SrF3 (No. 63) | DFT (r2SCAN) | calculated electronic band gap 1.65 eV
LaCuOS (P4/nmm), on the r2SCAN structure | G0W0@HSE06 | calculated electronic band gap 3.46 eV; vs measured: band gap 3.1 eV (ZrCuSiAs type)
HgP2 (No. 194) | hybrid DFT (HSE06) | calculated electronic band gap 0.36 eV
Na3MnPu2S6 (No. 12) | hybrid DFT (HSE06) | calculated electronic band gap 0.91 eV
CaAgAsO4 (No. 63) | GW (G0W0@r2SCAN) | calculated electronic band gap 4.11 eV
Ca2La2N3 (No. 12) | hybrid DFT (HSE06) | calculated electronic band gap 0.65 eV
SrCu2O2 (No. 141) | GW (G0W0@r2SCAN) | calculated electronic band gap 3.25 eV; vs measured: optical gap 3.3 eV (tetragonal, direct, approximate)
K3Zn2F9 (No. 164) | hybrid DFT (HSE06) | calculated electronic band gap 0.12 eV
pyrite-type RuS2, using the r²SCAN-relaxed structure | G0W0@r2SCAN | calculated electronic band gap 1.21 eV; vs measured: band gap 1.3 eV (pyrite, indirect, approximate, optical absorption)
Ag2MgO4 (No. 88) | GW (G0W0@r2SCAN) | calculated electronic band gap 2.09 eV
Cu2HgSnTeSe3 (No. 8) | GW (G0W0@HSE06) | calculated electronic band gap 0.37 eV
wurtzite-stannite Cu2CdGeS4 (Pmn21), on the r2SCAN structure | G0W0@HSE06 | calculated electronic band gap 2.00 eV; vs measured: band gap 2.05 eV (orthorhombic wurtzite-like, quoted from earlier experiment)